Simulation summary

Measurements on In0.5Ga0.5N (alloy, wurtzite, P63mc) find a band gap of 1.75 eV (film, 295 K, optical absorption).
Task: estimate the GW (G₀W₀@PBE) result for InGaN2 [P3m1] (+1.5% (0001) biaxial strain).
Answer: calculated minimum vertical band gap 1.077 eV

Q: What does r2SCAN meta-GGA give for SrCuSb [P63/mmc] (+1% [0001] uniaxial strain) (remark: doubtful: the gap is so narrow that the bands may be crossed or inverted)?
A: The calculated minimum vertical band gap is 0.717 eV.

Task: estimate the HSE06@PBE result for B6N5As [R32] (at 1.5 GPa).
Answer: calculated minimum vertical band gap 2.487 eV

Task: estimate the HSE06@PBE result for In3GaSe3S [P3m1] (+1.5% (0001) biaxial strain).
Answer: calculated minimum vertical band gap 0.797 eV

Task: estimate the HSE06@PBE result for GeSiO4 [P2/c] (-1% biaxial strain in the (001) plane).
Answer: calculated minimum vertical band gap 4.904 eV

Q: What does PBE0@PBE give for Y2AlBN4 [Cm] (at 7.5 GPa)?
A: The calculated minimum vertical band gap is 4.112 eV.

Q: What does HSE06 hybrid DFT give for Sn2SSe [Pmn21] (+1.5% (010) biaxial strain)?
A: The calculated minimum vertical band gap is 1.415 eV.

Q: What does DFT (PBEsol) give for Li2PBiO6 [R3]?
A: The calculated minimum vertical band gap is 1.547 eV.

Q: What does PBEsol+D3 give for alpha-beryllium dichloride (+1.2% (001) biaxial strain)?
A: The calculated minimum vertical band gap is 6.767 eV.

Task: estimate the PBE0+D3(BJ) result for LaScAl2O6 [P21/c].
Answer: calculated minimum vertical band gap 5.910 eV

Task: estimate the PW91 result for a 2D sheet of ZrSSe (keeping the PtSSe lattice).
Answer: calculated minimum vertical band gap 1.184 eV

Task: estimate the DFT (PBEsol) result for CsKHfF6 [P3m1].
Answer: calculated minimum vertical band gap 7.276 eV

Task: estimate the DFT (PBE) result for AlBNP [P3m1].
Answer: calculated minimum vertical band gap 1.290 eV

Q: What does HSE06 hybrid DFT give for BiIn3O6 [R3] (+2% (0001) biaxial strain)?
A: The calculated minimum vertical band gap is 3.307 eV.

Task: estimate the HSE06@PBE result for Al4SeS3 [P3m1] (keeping the Ga4SeS3 lattice).
Answer: calculated minimum vertical band gap 3.077 eV

Q: What does HSE06@PBE give for InBP2 [P-4m2]?
A: The calculated minimum vertical band gap is 1.155 eV.

Q: What does DFT (PBEsol) give for K2TaNbO6 [C2]?
A: The calculated minimum vertical band gap is 3.848 eV.

Q: What does HSE06 hybrid DFT give for half-Heusler HfNiSi (-0.75% (001) biaxial strain)?
A: The calculated minimum vertical band gap is 1.553 eV.

Q: What does mBJ give for K2Ag2SeTe [P4mm] (+2% (001) biaxial strain)?
A: The calculated minimum vertical band gap is 1.998 eV.

Task: estimate the HSE06@PBE result for Cs6ZnSnS6 [Cm] (+2.4% (100) biaxial strain).
Answer: calculated minimum vertical band gap 3.066 eV

Task: estimate the DFT (PBEsol) result for HfTi3O8 [P-4m2] (+1% biaxial strain in the (100) plane).
Answer: calculated minimum vertical band gap 2.204 eV

Task: estimate the DFT (PBE) result for InScO3 [P63/mmc] (-1% (0001) biaxial strain).
Answer: calculated minimum vertical band gap 2.577 eV

In experiments on Ga2AlN3 (alloy, P63mc), the band gap is 4.09 eV (film, photoluminescence peak).
Q: What does GW (G₀W₀@LDA) give for Ga2AlN3 [P3m1] (+1% (0001) biaxial strain)?
A: The calculated minimum vertical band gap is 3.577 eV.

Task: estimate the r2SCAN meta-GGA result for HfTiO4 (hafnium titanate) [C2/m] (+1.5% (001) biaxial strain).
Answer: calculated minimum vertical band gap 3.743 eV

Task: estimate the HSE06@PBE result for a sheet of InGaSe2 (+2% biaxial strain in its plane).
Answer: calculated minimum vertical band gap 2.243 eV

Q: What does DFT (PBE) give for In2GaAlP4 [Pmm2]?
A: The calculated minimum vertical band gap is 1.153 eV.

In experiments on unstrained CeO2 (cubic fluorite, Fm-3m), the smallest direct gap is 3.27 eV (powder, UV-vis absorption).
Task: estimate the HSE06 hybrid DFT result for ceria (ceric oxide) [Fm-3m] (+1% [110] uniaxial strain).
Answer: calculated minimum vertical band gap 3.611 eV

Experimentally, In2S3 (β, I41/amd) has a smallest direct gap of 2.03 eV (300 K, optical).
Q: What does GW (G₀W₀@PBEsol) give for In2S3 (diindium trisulfide) [R-3c]?
A: The calculated minimum vertical band gap is 1.378 eV.

Task: estimate the PBE0 result for Al2PAs [R3m] (+3.6% biaxial strain in (0001), no Poisson relaxation).
Answer: calculated minimum vertical band gap 3.070 eV

As measured, KO4Cl (Pnma) at ambient pressure has a band gap of 6.0 eV (approximate value).
Q: What does PBE+D3 give for KO4Cl [F-43m] (at 1.5 GPa)?
A: The calculated minimum vertical band gap is 4.912 eV.

Q: What does HSE06@PBE give for Mg2SnGeO6 [R3]?
A: The calculated minimum vertical band gap is 4.710 eV.

Q: What does HSE06@PBE give for CdHgC2S6 [R-3]?
A: The calculated minimum vertical band gap is 1.780 eV.